Calculated properties

HSEsol predicts that KLaCrO4 in Cmmm, orthorhombic (Amm2 ordered phase, 67% dissimilar pairs) has a net magnetic moment μ of 0.29 μB per atom. MS2 predicts that SrCaZrFeO6 in F-43m has an average DOS within approximately ±0.2 eV of the Fermi level of 0.361 states/eV per atom, a spin polarization ratio near the Fermi energy of -100 % and a highest spin moment of any atom of 1.664 μ_B. PBEsol gives GdLaPd4 in F-43m, cubic ((001) biaxial strain, ε = +2%) a net magnetic moment μ of 1.17 μB per atom. PET-OMAD-S (machine-learned potential) gives TaNbN2 in Imm2, orthorhombic a mean atomic volume of 10.7 Å3/atom. PBEsol gives L10 CoPt in P4/mmm, tetragonal (FM ordering) an average DOS within approximately ±0.4 eV of the Fermi level of 1.169 states/eV per atom, a spin polarization ratio near the Fermi energy of -63.59 % and a highest spin moment of any atom of 2.004 μ_B. Experiment gives CoPt (P4/mmm) an ordered moment of 1.7 μB (for Co, on a powder). PBEsol gives CdZn4Se5 in R3m (-0.5% biaxial strain in the (0001) plane) an ε⊥ (normal to the (0001) plane) of 0.357 %. PBE+U gives AgFePO4 in P21/c a net magnetic moment μ of 0.00 μB per atom. HSE06 predicts that zincblende cadmium sulphide in F-43m, cubic (+1.5% [111] uniaxial strain) has a calculated Eg^dir of 1.812 eV. Experimentally, unstrained CdS (sphalerite, F-43m) has a band gap of 2.42 eV (298 K). PBE predicts that AlB2-type WB2 in P6/mmm has an average DOS within approximately ±0.2 eV of the Fermi level of 0.455 states/eV per atom and an average Fermi velocity of 7.556 10⁵ m/s. PET-OMat-S+D3(BJ) (machine-learned potential) predicts that Sr2CP2Cl2 in C2/m (-3% biaxial strain in the (001) plane, other dimensions held) has a lowest zone-center optical phonon frequency (negative if imaginary) of 42.18 cm^-1. GLLB-SC predicts that hexagonal sodium antimonide ((11-20) biaxial strain, ε = +2.4%) has a calculated Eg^dir of 1.675 eV. Measurements on unstrained Na3Sb (α, P63/mmc) find a band gap of 1.1 eV. WC gives Ag2PdSn in Pm, monoclinic a calculated E_gap of 0.00 eV. PBE predicts that Ba3Al2Si2 in Immm, orthorhombic (under biaxial strain of +3% in the (100) plane, other dimensions fixed) has an average DOS within approximately ±0.2 eV of the Fermi level of 0.424 states/eV per atom, a strain energy per atom of 14.36 meV/atom and a half-trace of the in-plane stress tensor (compression negative) of 2.249 GPa. optB88-vdW predicts that Pt4Ni2Ge3 in Amm2, orthorhombic (remark: doubtful: it includes the strain energy of another functional's geometry) has a ΔEf of -0.24 eV per atom. r2SCAN predicts that Pt4CoAl3 in P3m1, trigonal has an average DOS within approximately ±0.2 eV of the Fermi level of 0.397 states/eV per atom, a spin polarization ratio near the Fermi energy of -6.78 % and a highest spin moment of any atom of 1.610 μ_B. PBE+D3(BJ) predicts that Zr2S3Se in P3m1 has a crystallographic density Dx of 4.367 g/cm³, an average nearest-neighbor distance of 2.574 Å, an a of 3.661 Å, a lattice constant c of 11.71 Å and a mean distance between the zirconium site and the 6 closest atoms of 2.586 Å.